First-principles data

Formula  Space group  System  experimental value  Functional  Cell volume per atom [Å^3/atom]
molybdenum iron boride  P4/mbm  (110) biaxial strain, ε = +0.8%  unstrained Mo2FeB2 (P4/mbm): volume 10.60 Å³/atom (diffraction)  r2SCAN  10.6
Fe<sub>3</sub>Co<sub>3</sub>Pt<sub>2</sub>  Fmmm  (010) biaxial strain, ε = -2.25%  -  PBEsol  11.8
Rb<sub>3</sub>CoH<sub>6</sub>  Fm-3m  under 3 GPa pressure  -  r2SCAN  14.0
molybdenum diphosphide  C2/m  -  -  HSE06  14.3
SiSe  Fm-3m  -  -  r2SCAN+rVV10  20.0
calcium tellurate  I4<sub>1</sub>/a  -  CaTeO4 (Pna21): volume 16.87 Å³/atom (293 K, diffraction)  SevenNet-l3i5 (machine-learned potential)  13.7
VPd<sub>5</sub>Te  P4/mmm  -  -  MACE-MPA-0 (machine-learned potential)  17.0
MoNi<sub>2</sub>Cu  P4/mmm  -  -  PBEsol  11.8
UPdGe  P-62m  -  -  PBEsol  18.8
As<sub>4</sub>Se<sub>2</sub>S<sub>3</sub>  C2/c  ε_[100] = -3.6%, uniaxial  -  rev-vdW-DF2  24.5
Sn<sub>3</sub>TeS<sub>3</sub>Se<sub>2</sub>  P3m1  -  -  r2SCAN+D3(BJ)  25.5
InAl4As4Sb  R3m  +1% biaxial strain in the (0001) plane  -  HSE06  25.5